Calculated properties

ordered In0.5Ga0.5Se (space group P3m1, trigonal) by DD-PBE0 → computed electronic band gap 1.36 eV
Al3Pd2CuZr3 (space group P-62m, hexagonal) by HSE06 hybrid DFT → computed electronic band gap 0.00 eV
PdZn2 (space group Fm-3m) by WC → computed electronic band gap 0.00 eV
Mg2CaNAs (space group P4/mmm, tetragonal), keeping the CaMg2NSb lattice by AM05 → computed electronic band gap 0.00 eV
MgZn3O4 (space group I-42m) by r2SCAN meta-GGA → computed electronic band gap 1.84 eV [measured: MgZn3O4 (alloy, P63mc): band gap 3.83 eV (film, optical absorption)]
CsK3Au2Bi2 (space group Pm) by HSE06 hybrid DFT → computed electronic band gap 1.21 eV
rutile germanium oxide (space group P42/mnm, tetragonal), ε_biax = +1% in the (110) plane by PBE0 → computed electronic band gap 4.14 eV [measured: unstrained GeO2 (rutile, P42/mnm): band gap 4.68 eV (10 K, optical absorption)]
fluorite-type stannic oxide by HSE06 hybrid DFT → computed electronic band gap 1.82 eV [measured: SnO2 (phase not stated): band gap 3.5 eV (approximate value, undoped n-type)]
Zn7CaO8 (space group P3m1, trigonal), ε_biax = +1.5% in the (10-10) plane by DFT (PBEsol) → computed electronic band gap 0.96 eV
AuScGe (space group F-43m, cubic), uniaxially strained by -0.8% along [111] by evGW0@r2SCAN → computed electronic band gap 0.36 eV
AgSb2Sn (space group P4mm) by r2SCAN meta-GGA → computed electronic band gap 0.00 eV
Nb3TaC2As2 (space group P3m1, trigonal), keeping the TaNb3C2P2 lattice by HSE06 hybrid DFT → computed electronic band gap 0.00 eV
NbTiCN (space group P21/m, monoclinic) by HSE06 hybrid DFT → computed electronic band gap 0.00 eV
CsAgAsCl6 (space group C2), +0.5% uniaxial strain along [001] by r2SCAN+SOC → computed electronic band gap 0.00 eV
silicon dioxide (space group P6322, hexagonal), uniaxially strained by +2.4% along [0001] by B1WC → computed electronic band gap 7.24 eV [measured: unstrained SiO2 (phase not stated): band gap 9.0 eV (300 K)]
GaLiAg2F6 (space group Fm-3m, cubic) by HSE06 hybrid DFT → computed electronic band gap 4.19 eV